Computed values

Calculations on orthorhombic ordered HgSe<sub>0.5</sub>Te<sub>0.5</sub> (Pmmn) with BLYP yield a DOS within ~0.2 eV of E<sub>F</sub> of 0.535 states/eV per atom.
Calculations on Ce2O2Cl5 (Cmmm) (-1.5% biaxial strain in the (010) plane) with MS0 (remark: doubtful) yield a DOS within ~0.2 eV of E<sub>F</sub> of 0.652 states/eV per atom.
Calculations on triclinic C<sub>18</sub>H<sub>12</sub>F<sub>4</sub> (P-1) ([010] axis strained uniaxially by -1%) with r²SCAN+D3(BJ) yield a computed minimum vertical band gap of 1.634 eV.
With SevenNet-l3i5 (machine-learned potential), we obtain for Zr2CuAl (P4/mmm) an average volume per atom of 18.5 Å³/atom.
Calculations on trigonal Mg<sub>4</sub>PbSiO<sub>8</sub> (P3m1) with rMS-RPBEl yield an average volume per atom of 12.0 Å³/atom.
With r²SCAN+rVV10, we obtain for orthorhombic CSe<sub>2</sub> (Cmce) (1.5 GPa) a computed minimum vertical band gap of 1.877 eV.
With LC-ωPBE, we obtain for rhombohedral BaB<sub>2</sub>HfO<sub>6</sub> (R-3) an average volume per atom of 12.9 Å³/atom. Experimentally, BaB2HfO6 (R3c) has a volume of 13.00 Å³/atom (295 K, diffraction).
Calculations on monoclinic C<sub>8</sub>H<sub>4</sub>P<sub>2</sub> (P2<sub>1</sub>/c) with HSE06+D3 yield a computed minimum vertical band gap of 2.763 eV and an orientationally averaged effective hole mass (harmonic average) of 1.599 m0.
Calculations on orthorhombic Y<sub>3</sub>Ni (Cmcm) with MACE-MPA-0 (machine-learned potential) yield an average volume per atom of 26.5 Å³/atom.
Calculations on tetragonal Ru<sub>5</sub>Pt<sub>4</sub>Mn (P4/mmm) with r2SCAN (remark: not the ground state; doubtful) yield a computed electronic band gap of 0.00 eV.
Calculations on Ge4STe3 (R3m) with MACE-MPA-0 (machine-learned potential) yield an incompressibility of 33 GPa.
With r2SCAN, we obtain for monoclinic Y<sub>2</sub>WO<sub>6</sub> (C2/m) a computed minimum vertical band gap of 2.467 eV.
Calculations on C6H6Cl6FeO9Ru2 (P-1) (at 0.5 GPa) with DD-RSH-CAM yield a computed electronic band gap of 5.88 eV.
Calculations on orthorhombic La<sub>3</sub>RuGa (Fmmm) with PET-MAD-S 1.6 (machine-learned potential) (remark: without LO-TO splitting) yield a highest-frequency Γ mode without LO–TO splitting of 186 1/cm.
Calculations on rhombohedral La<sub>4</sub>Zn<sub>2</sub>Al (R-3m) with HSE06 yield a ΔH<sub>f</sub> of -0.25 eV/atom.
Calculations on tetragonal ordered Hf<sub>0.25</sub>Ti<sub>0.75</sub>O<sub>2</sub> (P422) with HSE06 yield a computed electronic band gap of 3.86 eV.
With PET-OMat-S (machine-learned potential), we obtain for Ba2RuFeO6 (Fm-3m) (-1.5% uniaxial strain along [111]) an average volume per atom of 13.2 Å³/atom.
With WC, we obtain for trigonal HfTaWN<sub>3</sub> (P3m1) a DOS within ~0.2 eV of E<sub>F</sub> of 0.392 states/eV per atom.
Calculations on WMo3Se3Te5 (P3m1) (+1.5% biaxial strain in the (0001) plane) with rev-vdW-DF2 yield a lattice strain perpendicular to the (0001) planes of -0.736 %.
Calculations on orthorhombic MgCd<sub>3</sub>Ga<sub>5</sub> (Fmm2) (+2.4% shear deformation between [100] and [001]) with r2SCAN yield a mean NN distance of 2.921 Å, a minimum first-shell coordination distance d<sub>min</sub> of Mg of 2.937 Å and a longest Mg bond length in the first coordination shell of 3.071 Å.
Calculations on Ga4N2PAs (Cm) (+3.38% shear strain between [010] and [100]) with HSE06 yield a computed electronic band gap of 0.00 eV.
Calculations on triclinic C<sub>12</sub>H<sub>18</sub>P<sub>2</sub>O<sub>5</sub> (P1) (1.5 GPa) with CAM-B3LYP yield a computed electronic band gap of 4.97 eV.
With PBEsol, we obtain for cubic FeIr<sub>3</sub> (Pm-3m) a θ<sub>D</sub>^el of 483.7 K.
With rVV10, we obtain for monoclinic C<sub>7</sub>H<sub>6</sub>As<sub>2</sub> (P2<sub>1</sub>) (remark: without LO-TO splitting) a highest-frequency Γ mode without LO–TO splitting of 3102 1/cm.